Computed values

r2SCAN predicts that Li16Nb2ON8 (R-3) has a linear pressure coefficient of Eg of 6.4 meV/GPa, a calculated change in band gap per unit volumetric strain of -0.56 eV, a calculated hydrostatic deformation potential of the lowest direct gap (dE/d ln V) of -0.80 eV and a bulk modulus (K) of 86.6 GPa.

r2SCAN predicts that Tl2PbCuN6O12 (Fmmm) has a linear pressure coefficient of Eg of -39.3 meV/GPa, a calculated change in band gap per unit volumetric strain of 1.41 eV, a calculated hydrostatic deformation potential of the lowest direct gap (dE/d ln V) of 1.17 eV, a relative change in magnetic moment per unit volumetric strain, (dM/M)/(dV/V) of 0.02 and a bulk modulus (K) of 35.9 GPa.

r2SCAN+U predicts that FeZnSiO4 (Cmcm) has a linear pressure coefficient of Eg of -7.7 meV/GPa, a calculated change in band gap per unit volumetric strain of 1.17 eV, a calculated hydrostatic deformation potential of the lowest direct gap (dE/d ln V) of 1.12 eV, a relative change in magnetic moment per unit volumetric strain, (dM/M)/(dV/V) of 0.07 and a bulk modulus (K) of 152 GPa.

r2SCAN predicts that LuK3Si2O7 (P6_3/mmc) has a linear pressure coefficient of Eg of 18.6 meV/GPa, a calculated change in band gap per unit volumetric strain of -1.95 eV, a calculated hydrostatic deformation potential of the lowest direct gap (dE/d ln V) of -1.95 eV and a bulk modulus (K) of 105 GPa.

In experiments on Ga2Te2Se (defect zincblende, semi-periodic 2D vacancy structures, F-43m), the bulk modulus is 40.5 GPa (powder, 300 K, high-pressure X-ray diffraction in diamond anvil cell). r2SCAN+rVV10 predicts that Ga2Te2Se (Cc) has a linear pressure coefficient of Eg of 52.5 meV/GPa, a calculated change in band gap per unit volumetric strain of -1.74 eV, a calculated hydrostatic deformation potential of the lowest direct gap (dE/d ln V) of -1.74 eV and a bulk modulus (K) of 33.2 GPa.

r2SCAN+rVV10 predicts that C11H10Cl2CuIN2S2 (P-1) has a linear pressure coefficient of Eg of -43.2 meV/GPa, a calculated change in band gap per unit volumetric strain of 0.48 eV, a calculated hydrostatic deformation potential of the lowest direct gap (dE/d ln V) of 0.44 eV and a bulk modulus (K) of 11.2 GPa.

r2SCAN+U predicts that V4ZnMgO10 (Amm2) has a linear pressure coefficient of Eg of -5.4 meV/GPa, a calculated change in band gap per unit volumetric strain of 0.60 eV, a calculated hydrostatic deformation potential of the lowest direct gap (dE/d ln V) of 0.56 eV, a relative change in magnetic moment per unit volumetric strain, (dM/M)/(dV/V) of 0.24 and a bulk modulus (K) of 111 GPa.

r2SCAN predicts that Li2SrTa2O7 (I4/mmm) has a linear pressure coefficient of Eg of 5.6 meV/GPa, a calculated change in band gap per unit volumetric strain of -0.54 eV, a calculated hydrostatic deformation potential of the lowest direct gap (dE/d ln V) of 0.58 eV and a bulk modulus (K) of 96.2 GPa.

r2SCAN+rVV10 predicts that Sr3GeO (Imma) has a linear pressure coefficient of Eg of -29.9 meV/GPa, a calculated change in band gap per unit volumetric strain of 1.56 eV, a calculated hydrostatic deformation potential of the lowest direct gap (dE/d ln V) of 1.56 eV and a bulk modulus (K) of 52.0 GPa.

r2SCAN+rVV10 predicts that CaCuSbTe3 (P21/m) has a linear pressure coefficient of Eg of 77.7 meV/GPa, a calculated change in band gap per unit volumetric strain of -3.05 eV, a calculated hydrostatic deformation potential of the lowest direct gap (dE/d ln V) of -3.29 eV and a bulk modulus (K) of 39.3 GPa.

r2SCAN+U predicts that Cu2Mn2O7 (Fdd2) has a linear pressure coefficient of Eg of -5.5 meV/GPa, a calculated change in band gap per unit volumetric strain of 0.37 eV, a relative change in magnetic moment per unit volumetric strain, (dM/M)/(dV/V) of -0.24 and a bulk modulus (K) of 67.3 GPa.

r2SCAN gives Cr4AlAuS8 (F-43m) a linear pressure coefficient of Eg of -26.8 meV/GPa, a calculated change in band gap per unit volumetric strain of 2.61 eV, a calculated hydrostatic deformation potential of the lowest direct gap (dE/d ln V) of 2.28 eV, a relative change in magnetic moment per unit volumetric strain, (dM/M)/(dV/V) of 0.43 and a bulk modulus (K) of 97.4 GPa.